Formula	Space group	Case	Method	Remark	Result	lab value
LiNbFePb	F-43m	-	SevenNet-0+D3(BJ) (machine-learned potential)	-	shear modulus (Hill average) 43.57 GPa; Young's modulus (Hill average) 119.9 GPa; elastic constant C11 212.6 GPa; elastic constant C12 135.2 GPa; elastic constant C44 47.15 GPa; highest zone-centre vibration of the computed cell 437.8 cm⁻¹	-
PtAuIn3	P2/m	1 + 1 superlattice	PET-MAD-S 1.6 (machine-learned potential)	-	shear modulus (Hill average) 20.65 GPa; Young's modulus (Hill average) 56.84 GPa; Poisson's ratio (Hill average) 0.376; longitudinal speed of sound in a polycrystal 3.010 km/s; transverse speed of sound in a polycrystal 1.341 km/s; elastic Debye temperature 162.5 K	-
Ta3W3Au2	R32, No. 155	1:1 superlattice	EAM (force field)	-	shear modulus (Hill average) 84.37 GPa; Young's modulus (Hill average) 227.3 GPa; highest zone-centre vibration of the computed cell 233.4 cm⁻¹; Poisson's ratio (Hill average) 0.347; longitudinal speed of sound in a polycrystal 4.557 km/s; transverse speed of sound in a polycrystal 2.206 km/s	-
MnPtNi6	P4/mmm, No. 123	1:1 superlattice	PBEsol	-	shear modulus (Hill average) 99.11 GPa; Young's modulus (Hill average) 257.4 GPa; Poisson's ratio (Hill average) 0.299; longitudinal speed of sound in a polycrystal 5.572 km/s; transverse speed of sound in a polycrystal 2.984 km/s; elastic Debye temperature 443.1 K	-
FeCoPt6	Fm-3m, No. 225	1:1 superlattice	PBEsol	-	shear modulus (Hill average) 99.64 GPa; Young's modulus (Hill average) 265.0 GPa; Poisson's ratio (Hill average) 0.330; longitudinal speed of sound in a polycrystal 4.567 km/s; transverse speed of sound in a polycrystal 2.302 km/s; elastic Debye temperature 317.4 K	-
Pd2Pt2CoNi	P4mm	1 + 1 superlattice	EAM (force field)	-	shear modulus (Hill average) 62.84 GPa; Young's modulus (Hill average) 172.3 GPa; highest zone-centre vibration of the computed cell 246.5 cm⁻¹; Poisson's ratio (Hill average) 0.371; longitudinal speed of sound in a polycrystal 4.561 km/s; transverse speed of sound in a polycrystal 2.065 km/s	-
RhPtAg	P2/c, No. 13	2:2 superlattice	MACE-MPA-0 (machine-learned potential)	-	shear modulus (Hill average) 63.04 GPa; Young's modulus (Hill average) 168.4 GPa; Poisson's ratio (Hill average) 0.336; longitudinal speed of sound in a polycrystal 4.234 km/s; transverse speed of sound in a polycrystal 2.104 km/s; elastic Debye temperature 280.3 K	-
Mg2Hg4S4TeSe	Cm	-	PET-OMat-S (machine-learned potential)	-	shear modulus (Hill average) 14.72 GPa; Young's modulus (Hill average) 39.85 GPa; highest zone-centre vibration of the computed cell 330.5 cm⁻¹; Poisson's ratio (Hill average) 0.354; longitudinal speed of sound in a polycrystal 3.322 km/s; transverse speed of sound in a polycrystal 1.580 km/s	-
Ba3PtPd4Au4	C2/m	1 + 1 superlattice	PET-OMat-S (machine-learned potential)	-	shear modulus (Hill average) 30.85 GPa; Young's modulus (Hill average) 82.22 GPa; highest zone-centre vibration of the computed cell 169.4 cm⁻¹; Poisson's ratio (Hill average) 0.333; longitudinal speed of sound in a polycrystal 3.291 km/s; transverse speed of sound in a polycrystal 1.648 km/s	-
HfRh2AsP	P-3m1	2 + 2 superlattice	PET-OMat-S (machine-learned potential)	-	shear modulus (Hill average) 52.70 GPa; Young's modulus (Hill average) 142.4 GPa; elastic constant C11 215.7 GPa; elastic constant C12 129.4 GPa; elastic constant C13 131.3 GPa; elastic constant C33 220.4 GPa	-
LiPdAu	Imma	1 + 1 superlattice	PET-MAD-S 1.6 (machine-learned potential)	-	shear modulus (Hill average) 41.45 GPa; Young's modulus (Hill average) 108.3 GPa; highest zone-centre vibration of the computed cell 279.8 cm⁻¹; Poisson's ratio (Hill average) 0.306; longitudinal speed of sound in a polycrystal 3.931 km/s; transverse speed of sound in a polycrystal 2.077 km/s	-
ZnHfO3	R3c, No. 161	-	SevenNet-0+D3(BJ) (machine-learned potential)	-	shear modulus (Hill average) 72.14 GPa; Young's modulus (Hill average) 191.7 GPa; elastic constant C11 301.4 GPa; elastic constant C12 155.9 GPa; elastic constant C13 132.1 GPa; elastic constant C33 249.4 GPa	-
V6GaNi	P-4m2, No. 115	2:2 superlattice	PET-OMat-S (machine-learned potential)	-	shear modulus (Hill average) 69.25 GPa; Young's modulus (Hill average) 183.0 GPa; Poisson's ratio (Hill average) 0.321; longitudinal speed of sound in a polycrystal 6.202 km/s; transverse speed of sound in a polycrystal 3.184 km/s; elastic Debye temperature 449.4 K	-
Ba2AlGaSn2H2	P3m1	1 + 1 superlattice	PET-MAD-S 1.6 (machine-learned potential)	-	shear modulus (Hill average) 29.96 GPa; Young's modulus (Hill average) 72.66 GPa; elastic constant C11 99.49 GPa; elastic constant C12 19.21 GPa; elastic constant C13 26.07 GPa; elastic constant C33 51.68 GPa	-
hexagonal cadmium(II) sulfide	-	-	PBEsol+D3(BJ)	-	shear modulus (Hill average) 16.12 GPa; Young's modulus (Hill average) 44.78 GPa; elastic constant C11 89.88 GPa; elastic constant C12 59.33 GPa; elastic constant C13 51.67 GPa; elastic constant C33 99.96 GPa	shear modulus = 15 GPa (hexagonal, polycrystal, 293 K), Young's modulus = 41 GPa (polycrystal, 298 K), C11 = 90.7 GPa, C12 = 58.1 GPa (wurtzite, 300 K), C13 = 51 GPa, C33 = 93.97 GPa (quoted from Bolef et al.)
Nb10CuAg	Cmmm, No. 65	1:1 superlattice	PET-MAD-S 1.6 (machine-learned potential)	-	shear modulus (Hill average) 42.23 GPa; Young's modulus (Hill average) 115.5 GPa; Poisson's ratio (Hill average) 0.368; longitudinal speed of sound in a polycrystal 4.817 km/s; transverse speed of sound in a polycrystal 2.201 km/s; elastic Debye temperature 284.6 K	-
MgP2	I4122	-	HSE06	-	shear modulus (Hill average) 25.06 GPa; Young's modulus (Hill average) 64.38 GPa; elastic constant C11 61.38 GPa; elastic constant C12 44.18 GPa; elastic constant C13 34.23 GPa; elastic constant C33 106.6 GPa	-
YLa3O	Pm-3m, No. 221	-	SevenNet-l3i5 (machine-learned potential)	-	shear modulus (Hill average) 15.41 GPa; Young's modulus (Hill average) 42.20 GPa; elastic constant C11 80.28 GPa; elastic constant C12 40.46 GPa; elastic constant C44 12.97 GPa; highest zone-centre vibration of the computed cell 194.0 cm⁻¹	-
CrMoP2	P-6m2, No. 187	2:2 superlattice	MACE-MPA-0 (machine-learned potential)	-	shear modulus (Hill average) 123.5 GPa; Young's modulus (Hill average) 306.6 GPa; Poisson's ratio (Hill average) 0.241; longitudinal speed of sound in a polycrystal 7.478 km/s; transverse speed of sound in a polycrystal 4.366 km/s; elastic Debye temperature 606.2 K	-
Nb5Ag	Cmmm, No. 65	-	PET-MAD-S 1.6 (machine-learned potential)	-	shear modulus (Hill average) 33.56 GPa; Young's modulus (Hill average) 93.28 GPa; highest zone-centre vibration of the computed cell 212.4 cm⁻¹; Poisson's ratio (Hill average) 0.390; longitudinal speed of sound in a polycrystal 4.587 km/s; transverse speed of sound in a polycrystal 1.948 km/s	-
HfPtCo2Ni2	P-4m2, No. 115	2:2 superlattice	SevenNet-0 (machine-learned potential)	-	shear modulus (Hill average) 57.97 GPa; Young's modulus (Hill average) 157.8 GPa; Poisson's ratio (Hill average) 0.362; longitudinal speed of sound in a polycrystal 4.514 km/s; transverse speed of sound in a polycrystal 2.102 km/s; elastic Debye temperature 300.9 K	-
Mg2PtCu3	R-3m, No. 166	-	EAM (force field)	doubtful: it relaxed to a cell whose proportions differ from the given one's by over 8%	shear modulus (Hill average) 35.76 GPa; Young's modulus (Hill average) 96.10 GPa; elastic constant C11 137.3 GPa; elastic constant C12 73.14 GPa; elastic constant C13 80.46 GPa; elastic constant C33 194.9 GPa	-
TaNbCrMoC2	P3m1, No. 156	1:1 superlattice	PET-OMat-S (machine-learned potential)	-	shear modulus (Hill average) 103.2 GPa; Young's modulus (Hill average) 269.0 GPa; elastic constant C11 414.3 GPa; elastic constant C12 124.6 GPa; elastic constant C13 147.9 GPa; elastic constant C33 385.2 GPa	-
rock-salt lead monoselenide	Fm-3m, No. 225	-	LDA	-	shear modulus (Hill average) 32.15 GPa; Young's modulus (Hill average) 81.54 GPa; elastic constant C11 152.2 GPa; elastic constant C12 11.82 GPa; elastic constant C44 17.90 GPa; Poisson's ratio (Hill average) 0.268	shear modulus = 25.3 GPa (300 K, ultrasonic pulse-echo), Young's modulus = 64.8 GPa, C11 = 124 GPa (cubic), C12 = 19.3 GPa (rock salt, 298 K), C44 = 16 GPa (cubic), Poisson's ratio = 0.291 (isotropic average of measured elastic constants)